First-principles data

antiperovskite CdCNi3
functional: MACE-MPA-0 (machine-learned potential)
remark: without LO-TO splitting
highest optical phonon frequency at Γ: 438 1/cm

marcasite-type RuAs2
functional: GW (G₀W₀@LDA)
calculated E_gap: 0.74 eV
expt.: band gap 0.8 eV (powder, 300 K, optical reflectance)